Computed values

At the DFT-r2SCAN level, beta-CrPO₄ (Cmcm, no. 63) (remark: not the ground state) shows a calculated electronic band gap of 1.7 eV.
At the DFT-PBEsol level, NaAuF₄ (I4/mcm, no. 140) shows a calculated electronic band gap of 1.8 eV.
At the DFT-PBE level, GeSiN2O (P21) (+0.75% biaxial strain in the (100) plane) shows a calculated electronic band gap of 3.5 eV.
At the DFT-PBE level, gamma-Ge₃N₄ shows a calculated electronic band gap of 2.2 eV.
At the DFT-r2SCAN level, ZrNbN₂ (P6̄m2, no. 187) (-0.5% biaxial strain in the (0001) plane) shows a calculated electronic band gap of 0.0 eV.
At the MS2 level, NaLiSe₂ (P6̄m2, no. 187) shows a calculated electronic band gap of 0.9 eV.
At the DFT-PBEsol level, CoPtPd₂Si₄ (Pm, no. 6) (+2% uniaxial strain along [010], other dimensions held) shows a calculated electronic band gap of 0.0 eV.
At the GW (G₀W₀@PBEsol) level, GeSiO₄ (Cmmm, no. 65) shows a calculated electronic band gap of 5.7 eV.
According to DFT-PBEsol, Sr₂AlTaO₆ (C2/m, no. 12) (+3% uniaxial strain along [010]) has a calculated electronic band gap of 3.5 eV.
According to DFT-PBE, Hf₃Zr₃N₄O₆ (Cm, no. 8) (+3% uniaxial strain along [010]) has a calculated electronic band gap of 2.8 eV.
At the GW (G₀W₀@PBEsol) level, Sn₃PtS₈ (R3̄m, no. 166) (+0.8% biaxial strain in the (0001) plane) shows a calculated electronic band gap of 1.7 eV.
At the DFT (LDA) level, Mg₂Zn₃Se₅ (R3m, no. 160) shows a calculated electronic band gap of 1.4 eV.
According to HSE06@PBE, ZnSO₄ (F4̄3m, no. 216) (at 4.5 GPa) has a calculated electronic band gap of 6.9 eV.
At the DFT (LDA) level, a 2D sheet of ZrTiP₂Cl₂ (+0.5% biaxial strain in its plane) shows a calculated electronic band gap of 0.0 eV.
According to PBE+D3(BJ), Ta₂O₃Se (P3m1, no. 156) has a calculated electronic band gap of 0.0 eV.
At the LAK level, InGaN₂ (P3m1, no. 156) (+2.4% uniaxial strain along [1-100]) shows a calculated electronic band gap of 0.7 eV. Measurements on In0.5Ga0.5N (alloy, wurtzite, P63mc) find a band gap of 1.75 eV (film, 295 K, optical absorption).